Computed values

Au1 In1 Pd2 (space group P4/mmm, #123) | r2SCAN (remark: without LO-TO splitting) | highest zone-center phonon frequency 167 cm-1
Bi1 K2 Na1 (space group F-43m, #216) | mBEEF | hole mass (harmonic mean over directions) 0.214 m_e
Ir1 Pt1 Rh1 Ti1 (space group Pmmm, #47), uniaxially strained by -3% along [100] | SCAN | density of states within about 0.2 eV of the Fermi level 0.363 states/eV per atom | mean Fermi velocity 6.134 10⁵ m/s
Au1 Sr4 Zn1 (space group P4/mmm, #123) | HISS | density of states within about 0.4 eV of the Fermi level 0.989 states/eV per atom
Cu1 Ga2 Li1 S3 Se1 (space group P1, #1) | HSE06 | formation energy -0.92 eV/atom
La1 O2 Rb1 (space group P63/mmc, #194) | r2SCAN | density 5.388 g/cm³ | mean distance to the nearest neighbour 2.597 Å | lattice constant a 3.732 Å | lattice constant c 13.10 Å | mean distance from the Rb site to its 6 nearest neighbours 2.994 Å
RhAgCu4 (space group F-43m) | r2SCAN | electron-phonon coupling constant λ 0.156 | electrons' mean free path at 300 K 16.28 nm
Bi1 Sb1 Se2 Te1 (space group P21/m, #11) | rVV10 | calculated smallest direct gap 0.288 eV; vs expt.: Bi1 Sb1 Se2 Te1 (alloy, R-3m): band gap 0.26 eV (5 K, onset of infrared transmittance)
Mo1 Nb2 Ru1 (space group C2/m, #12) | r2SCAN | phonon-limited resistivity at 300 K 11.2 μΩ cm
Co1 Pt1 Zn1 Zr1 (space group F-43m, #216) | r2SCAN | density of states within about 0.2 eV of the Fermi level 0.324 states/eV per atom | mean Fermi velocity 5.097 10⁵ m/s | spin polarisation near the Fermi level 71.35 % | largest spin moment on one atom 1.455 μB
La2 Pd3 (space group Immm, #71) | HSE06 | formation energy -0.94 eV/atom
P2 Rb2 Si1 (space group Ibam, #72) | r2SCAN | static dielectric constant 8.7
SrRuO3 (space group I4/mcm) | TASK | density of states within about 0.2 eV of the Fermi level 0.272 states/eV per atom | spin polarisation near the Fermi level -71.58 % | largest spin moment on one atom 1.516 μB; vs expt.: SrRuO3 (Pnma): ordered moment 1.4 μB (for Ru, neutron powder diffraction)
Ca1 Cd2 S5 Zn2 (space group R3m, #160) | r2SCAN | mean electron effective mass 0.20 m_e
Bi1 H1 Na2 (space group I4mm, #107) | r2SCAN | formation energy -0.26 eV/atom
Cs3 P1 S3 (space group R3m, #160) | SevenNet-l3i5 (machine-learned potential) | elastic constant C44 3.88 GPa | Poisson's ratio (Hill average) 0.318 | longitudinal speed of sound in a polycrystal 2.609 km/s | transverse speed of sound in a polycrystal 1.347 km/s | elastic Debye temperature 134.0 K
TaV3In2C2 (space group P3m1) | PBEsol | calculated band gap 0.00 eV
Hf2 S1 Se5 Zr1 (space group Cm, #8) | mBEEF | volume 25.7 Å³/atom
As1 Cu1 O4 Pb1 (space group P-1, #2), -1.5% (001) biaxial strain | PBEsol | calculated band gap 1.92 eV
C2 Cu1 K1 (space group C2/m, #12) | OFR2 | calculated band gap 1.59 eV
Mo1 Nb1 Ru1 (space group P4/nmm, #129) | r2SCAN | lattice constant a 3.163 Å | lattice constant c 9.525 Å | density 10.11 g/cm³ | mean distance to the nearest neighbour 2.639 Å
GaAlAsSb (space group R3m) | optB88-vdW | formation energy -0.30 eV/atom
ordered Mg0.5Zn0.5O (space group P-6m2, #187), at 8 GPa | LDA | volume 10.4 Å³/atom
Ga4NAs2Sb (space group I-42m), at 0.5 GPa | PBEsol | lowest optical phonon at the zone centre (negative if imaginary) 74.24 cm⁻¹
Cd1 Pb4 S5 (space group R-3m, #166) | PBEsol | lowest optical phonon at the zone centre (negative if imaginary) 35.09 cm⁻¹
ordered Zn0.5Hg0.5Se0.25Te0.75 (space group Pmm2, #25) | HSE06 | calculated band gap 0.73 eV
Pd3 Pt4 Si1 (space group I4/mmm, #139), shear strain of +2.25% between the [110] and [001] directions | r2SCAN+SOC | density of states within about 0.2 eV of the Fermi level 0.901 states/eV per atom
AuCu5Sn2 (space group I4/mmm) | PBEsol | density of states within about 0.2 eV of the Fermi level 0.308 states/eV per atom
Al1 Cu1 Rh1 (space group P-3m1, #164) | HSE06 | density of states within about 0.2 eV of the Fermi level 0.417 states/eV per atom
ordered Cd0.25Hg0.25Zn0.5Se0.75Te0.25 (space group P1, #1) | r2SCAN | volume 27.1 Å³/atom
Si2 Sn1 (space group Imm2, #44) | PET-MAD-S 1.6 (machine-learned potential) | mean lattice thermal conductivity at 300 K 45.00 W/(m K) | mean lattice thermal conductivity at 300 K with a single isotope of each element 51.49 W/(m K)
C6 Ge5 W1 (space group C222, #21), at 3 GPa | AM05 | calculated band gap 0.00 eV